hexagonal GeO2 was studied in PBEsol, where its unit-cell edge length a equals 4.988 Å, its c lattice constant equals 5.691 Å and its density equals 4.251 g cm⁻³. Experiment gives GeO2 (P3221) a = 4.987, c = 5.652 Å (alpha-quartz type, 300 K, diffraction) and a density of 4.228 g/cm³ (hexagonal, α-quartz type).
The (010) surface of PdNiSi2 (P21/m) (8.4 Å film) was studied in LDA, where its E_surf equals 2.0 J/m^2.
Within MACE-MPA-0+D3(BJ) (machine-learned potential), a (10-11)-oriented surface of ilmenite ZnSnO3 (8.8 Å thick film) is found to have an E_surf of 1.9 J/m^2.
Within MACE-MPA-0 (machine-learned potential), Y6TaNbO14 (C2/m) is found to have a formation energy from the elements of -3.5 eV atom⁻¹.